r²SCAN+D3(BJ) predicts that trigonal Te (P3121) has an isotropic shear modulus μ (Hill approximation) of 15.47 GPa, a Young's modulus (Voigt–Reuss–Hill average) of 37.66 GPa, a stiffness matrix element C11 of 30.45 GPa, a stiffness matrix element C12 of 7.20 GPa, a stiffness matrix element C13 of 21.70 GPa and a stiffness matrix element C33 of 70.33 GPa. In the lab, Te (P3121) shows a shear modulus of 16.7 GPa (A8), a Young's modulus of 41 GPa, a C11 of 34.4 GPa (trigonal, single crystal, 298 K), a C12 of 8.45 GPa (single crystal), a C13 of 25 GPa (single crystal, 295 K, sound velocity) and a C33 of 70.8 GPa (single crystal).
BLYP predicts that AlN (F-43m) has a V/N of 11.0 Å³/atom. Experiment gives AlN (P63mc) a volume of 10.43 Å³/atom (diffraction).